Simulation summary

- NaZn2InTe4 (I-42m): r2SCAN+rVV10 volume 32.4 Å³ per atom
- Sr2Ir3AgSb4 (P-4m2): r²SCAN states at the Fermi level 0.48 per eV per atom
- CsCdHfF7 (Cmcm): r²SCAN mean Bader charge (Cs) 0.94 e, mean Bader charge (Cd) 1.56 e, mean Bader charge (Hf) 2.92 e, mean Bader charge (F) -0.77 e
- Y3Mg7Ir4 (C2/m): r²SCAN colour CIELAB (L*) 81, colour CIELAB (a*) 0.00, colour CIELAB (b*) 3, colour CIELAB (C*) 3
- SrMg2Cu2 (I4/mmm): r²SCAN plasma frequency 5.83 eV, rms Fermi velocity 7.32 ×10⁵ m/s, resistivity times mean free path 11.9 ×10⁻¹⁶ Ω m², lowest plasma frequency 5.80 eV, highest plasma frequency 5.87 eV, resistivity times mean free path along best axis 11.7 ×10⁻¹⁶ Ω m²
- HfIr3B4 (P63/m): r²SCAN volume 10.9 Å³ per atom [lab value: volume = 10.75 Å³/atom (diffraction)]
- OsF5 (P21/c): r2SCAN+rVV10 electrons per atom (filled shells, Os 5d) 5.0, band centre from the valence band top (filled shells, Os 5d) -4.44 eV, electrons per atom (filled shells, F 2p) 5.4, band centre from the valence band top (filled shells, F 2p) -4.32 eV
- Mg5NiAu4 (P4/mmm): r²SCAN unscreened plasma energy of free electrons 7.36 eV, least unscreened plasma energy over polarisations 6.44 eV, plasmonic quality −ε1/ε2 at 633 nm 1.4, sunlight absorbed by an opaque piece 18 %, daylight through a 10 nm film 22 %, width of hyperbolic range 0.00 eV